Calculated properties

β-NaFeO2-type zinc germanium nitride, biaxial ε∥ = +3%, (001) plane / DFT-PBEsol / calculated lowest direct band-gap energy E_dir 1.511 eV; vs measured: unstrained ZnGeN2 (orthorhombic, Pna21): band gap 3.3 eV (direct)
SnSiGe2 (#122), +2% strain applied along the [001] axis / DFT-r2SCAN / calculated lowest direct band-gap energy E_dir 0.682 eV
2H-tungsten disulfide / GFN1-xTB (tight binding) (remark: doubtful: it relaxed to a cell whose proportions differ from the given one's by over 8%) / calculated lowest direct band-gap energy E_dir 2.151 eV; vs measured: smallest direct gap 2.0 eV (300 K, A exciton transition energy, exciton binding not added)
AlBN2 (#156) / HSE06@PBE / calculated lowest direct band-gap energy E_dir 3.048 eV
GaAl2P3 (Imm2), on the lattice of GaAl2As3 / DFT-PBE / calculated lowest direct band-gap energy E_dir 1.800 eV
Y4MgZnSe8 (#216) / GLLB-SC / calculated lowest direct band-gap energy E_dir 1.843 eV
W2Se3S, sheet / GFN1-xTB (tight binding) / calculated lowest direct band-gap energy E_dir 2.080 eV
wurtzite CdTe (P63mc), at 1 GPa / HSE06@PBE / calculated lowest direct band-gap energy E_dir 1.388 eV; vs measured: CdTe (P63mc): band gap 1.47 eV (film, UV-Vis absorption)
Cd3HgS3Se (#6), +3% strain applied along the [001] axis / B3PW91 / calculated lowest direct band-gap energy E_dir 1.514 eV
Zn5SSe4 (#119) / WC / calculated lowest direct band-gap energy E_dir 1.434 eV; vs measured: ZnS0.2Se0.8 (P63mc): band gap 2.84 eV (nanostructure, UV-vis absorption edge)
PZT 50/50 (Pb2ZrTiO6) (#99), -3.6% (100) biaxial strain, out-of-plane dimension fixed / DFT-PBE / calculated lowest direct band-gap energy E_dir 2.232 eV
WMo3Se12 (Pm) / DFT (LDA) / calculated lowest direct band-gap energy E_dir 0.320 eV
GeSnO4 (#4) / DFT-PBE / calculated lowest direct band-gap energy E_dir 2.376 eV
MgPb2S2Se (Imm2), +1.5% biaxial strain in the (100) plane, other dimensions held / DFT-HSE06 / calculated lowest direct band-gap energy E_dir 1.735 eV
Mg3ReH7 (#194) / PBE0@PBE / calculated lowest direct band-gap energy E_dir 4.453 eV
BaPbTi2O6 (Pmm2), +2% uniaxial strain along [001] / DFT-r2SCAN / calculated lowest direct band-gap energy E_dir 2.639 eV
FeSi-type RuSi (P213) / DFT-r2SCAN / calculated lowest direct band-gap energy E_dir 0.393 eV; vs measured: band gap 0.31 eV (activated resistivity)
TiSO5 (#62), under an applied pressure of 6 GPa / PBEsol0 / calculated lowest direct band-gap energy E_dir 4.506 eV
GeSi3 (#12) / SCAN / calculated lowest direct band-gap energy E_dir 0.620 eV
In3Al3P2As4 (#8) / PBEsol+D3 / calculated lowest direct band-gap energy E_dir 1.041 eV
TiPt2Se3S3, two-dimensional crystal / r2SCAN+D3(BJ) / calculated lowest direct band-gap energy E_dir 0.463 eV
IrCo3GeSi3 (#146), under an applied pressure of 5 GPa / DFT-HSE06 / calculated lowest direct band-gap energy E_dir 0.154 eV
Sn3S4Se2, sheet, +1.5% uniaxial strain in its plane, at right angles to a shortest lattice vector / GLLB-SC / calculated lowest direct band-gap energy E_dir 1.879 eV
strontium aluminum tantalate (Sr2AlTaO6) (#123), biaxial ε∥ = -2%, (001) plane / DFT-PBEsol / calculated lowest direct band-gap energy E_dir 1.717 eV
rutile germanium dioxide (#136), under an applied pressure of 10 GPa / GW (G0W0 from LDA) / calculated lowest direct band-gap energy E_dir 4.304 eV; vs measured: GeO2 (rutile, P42/mnm) at ambient pressure: band gap 4.68 eV (10 K, optical absorption)
ZnZrI6 (#146), +3% shear deformation between [11-20] and [1-100] / HSE06@PBE / calculated lowest direct band-gap energy E_dir 2.531 eV
In3AlP4 (#215) / PBE0@PBE / calculated lowest direct band-gap energy E_dir 2.543 eV; vs measured: In3AlP4 (alloy, P63mc): band gap 2.05 eV (nanostructure, 300 K, cathodoluminescence)
SrMg2As2 (#164), in the unit cell of CaMg2As2 / DFT-PBE / calculated lowest direct band-gap energy E_dir 1.733 eV
Si2GeO6 (#5), biaxial ε∥ = -1.5%, (001) plane / HSE06@PBE / calculated lowest direct band-gap energy E_dir 6.697 eV
InBP2 (R3m), +2.4% biaxial strain in the (0001) plane / revTPSS (remark: doubtful: the gap is so narrow that the bands may be crossed or inverted) / calculated lowest direct band-gap energy E_dir 0.165 eV
B2 cesium chloride, biaxial ε∥ = +0.75%, (001) plane / DFT-PBEsol / calculated lowest direct band-gap energy E_dir 5.135 eV; vs measured: unstrained CsCl (Pm-3m): band gap 8.3 eV
MgHgS2 (#115), in the unit cell of CdHgS2 / DFT-HSE06 / calculated lowest direct band-gap energy E_dir 1.846 eV